PBE0 predicts that monoclinic Na7EuBe8SiO4(AsO4)7 (C2) has a volume of 12.3 Å³/atom. r²SCAN predicts that LuNiSn2 (Pnma) has a volume of 20.8 Å³/atom. r²SCAN predicts that TiIr2 (Immm) (no spin) has a volume of 14.6 Å³/atom. HSE06 predicts that rhombohedral Ba3Ge2Po6 (R-3c) has a volume of 43.0 Å³/atom. r²SCAN+U predicts that rhombohedral Fe31O48 (R3) has a volume of 10.2 Å³/atom. HSE06 predicts that orthorhombic MgMnTa4O12 (Cmmm) has a volume of 11.6 Å³/atom. r²SCAN gives trigonal Ti2Bi2N (P-3m1) a volume of 19.9 Å³/atom. r²SCAN gives Li2SrOsSi (P4/nmm) a volume of 22.7 Å³/atom. r²SCAN predicts that rhombohedral CaEu2Ag2 (R-3) has a volume of 30.7 Å³/atom. r²SCAN gives tetragonal ThCoNiGa2 (P4/nmm) a volume of 16.8 Å³/atom. r²SCAN predicts that monoclinic Mo20FeSi42 (P2) has a volume of 13.2 Å³/atom. r²SCAN+rVV10 predicts that triclinic Li16Zn8Al16Se39 (P1) has a volume of 22.9 Å³/atom. r²SCAN gives monoclinic ScH2Br (P21/c) a volume of 16.6 Å³/atom. r²SCAN+U predicts that rhombohedral MnTiV4O14 (R-3) has a volume of 14.5 Å³/atom. r²SCAN+rVV10 gives orthorhombic Li6MgTe4 (Cmcm) a volume of 25.1 Å³/atom. r²SCAN+rVV10 gives CdAl6As4Se4 (F-43m) a volume of 24.2 Å³/atom. In experiments on CsPbF3 (Pm-3m), the volume is 22.12 Å³/atom (diffraction). HSE06 gives orthorhombic CsPbF3 (Cmcm) a volume of 24.3 Å³/atom. r²SCAN gives In15Sn16SbO56 (R-3m) a volume of 12.2 Å³/atom. HSEsol gives monoclinic ordered Bi2Se2.5S0.5 (C2/m) a volume of 29.5 Å³/atom. r²SCAN+rVV10 predicts that Na2LaSb4O12Br (R-3) has a volume of 15.9 Å³/atom. r²SCAN gives tetragonal Li2PuGe2 (I4/mmm) a volume of 19.2 Å³/atom. r²SCAN gives tetragonal CsHf2Sb2N (P4/mmm) a volume of 28.2 Å³/atom. r²SCAN gives Mn5Pt6Sb5 (I-4) a volume of 19.3 Å³/atom. PBEsol gives orthorhombic SrHfZrOs3PtAl2 (Pmmn) a volume of 18.4 Å³/atom.